chrysoberyl (beryllium aluminate) / MS2 / lattice constant a: 9.395 Å / lattice constant b: 5.468 Å / lattice constant c: 4.418 Å [measured: a = 9.402, b = 5.475, c = 4.426 Å (diffraction, on the paper's own axes)]
ScAu [Pm-3m] / HSEsol / lattice constant a: 3.361 Å [measured: a = 3.369 Å (experimental lattice constant quoted from earlier work)]
CdCl2-type cobalt chloride / PBE+D3 (remark: D3 may have made this false) / volume: 20 Å³ per atom [measured: volume 21.09 Å³/atom (diffraction)]
3C-silicon carbide [F-43m, #216] / revPBE (remark: of the electrons alone, at long wavelengths) / refractive index: 2.65 / birefringence: 0.000 [measured: refractive index 2.647 (β, at 589 nm); SiC (hexagonal (synthetic moissanite), P63mc): size of the birefringence 0.043 (single crystal, at 589 nm)]
monticellite (calcium magnesium orthosilicate) [Pnma, #62] / BEEF-vdW / formation energy: -3.0 eV per atom [measured: formation enthalpy -2263.1 kJ/mol (monticellite, 298 K)]
skutterudite LaRu4P12 / vdW-DF2 / isotropic shear modulus: 86.2 GPa / isotropic Young's modulus: 209 GPa / isotropic Poisson's ratio: 0.214 / elastic constant C11: 232 GPa / elastic constant C12: 67.2 GPa / elastic constant C13: 67.2 GPa
Ca3Ga3TaSi2O14 [P321] / BEEF-vdW / lattice constant a: 8.242 Å / lattice constant c: 5.037 Å [measured: a = 8.107, c = 4.982 Å (single crystal, single-crystal X-ray diffraction)]
scandium chloride [R-3, #148] / vdW-DF-cx / theoretical band gap: 3.7 eV